First-principles data

Compound & Space group & System & expt. & Functional & Remark & Result \\
\hline
BaCrNiAs$_{2}$ & I$\bar{4}$m2, tetragonal & under 16 GPa pressure & - & r2SCAN meta-GGA & - & magnetic moment 0.40 Bohr magnetons per atom \\
TaWS$_{3}$Te & P3m1, trigonal & +3% axial strain in the [1$\bar{1}$00] direction & - & rVV10 & - & computed bandgap 0.00 eV \\
CdHg$_{5}$Te$_{6}$ & P3m1, trigonal & -1.6% axial strain in the [0001] direction & - & CHGNet 0.3.0 (machine-learned potential) & - & atomic volume 36.8 Å³ per atom \\
BaPb2F6 & Immm & at 7.5 GPa & - & r2SCAN meta-GGA & - & unit-cell parameter a 4.143 Å; cell length b 5.844 Å; unit-cell parameter c 12.35 Å; density ρ 7.394 g/cm3; mean nearest-neighbour (NN) spacing 2.500 Å; minimum distance from Pb to its nearest neighbors 2.487 Å \\
antiperovskite Ca3SnO & Pm-3m & - & - & DFT (PBEsol) & without LO-TO splitting & highest Γ-point phonon frequency 298 cm^-1 \\
BaIrZnIn & R3m, rhombohedral & - & - & DFT (PBEsol) & - & room-temperature resistivity 48.4 uOhm cm \\
anti-NiAs-type NbN & - & +1.6% axial strain in the [0001] direction & - & DFT (PBEsol) & - & ρλ figure of merit for basal-plane transport 26.45 10⁻¹⁶ Ω m²; ρ$_{0λ}$ along c 18.13 10⁻¹⁶ Ω m²; strain-induced change in total energy 4.705 meV/atom; uniaxial stress σ (positive in tension) 9.056 GPa \\
Zr$_{2}$SnS$_{6}$ & C2/m, monoclinic & - & - & r²SCAN+D3(BJ) & - & average distance from Zr to its 6 nearest neighbors 2.569 Å \\
calcite-type InBO3 & R-3c & - & a = 4.823, c = 15.456 Å (calcite type) & r2SCAN meta-GGA & - & density ρ 5.474 g/cm3; mean nearest-neighbour (NN) spacing 1.538 Å; unit-cell parameter a 4.850 Å; unit-cell parameter c 15.51 Å; average distance from In to its 6 nearest neighbors 2.174 Å \\
SnGeSiO$_{6}$ & P312, trigonal & -1.5% isotropic strain within the (0001) plane & - & HSE06 hybrid DFT & - & lowest optical-branch frequency at the BZ center (negative for an imaginary mode) 225.0 cm^-1 \\
Nb$_{2}$PtNi & I4/mmm, tetragonal & - & - & r2SCAN meta-GGA & - & atomic volume 15.2 Å³ per atom \\
BaMg2Ge2 & I4/mmm & - & volume = 24.71 Å³/atom (diffraction) & BEEF-vdW & - & atomic volume 25.4 Å³ per atom \\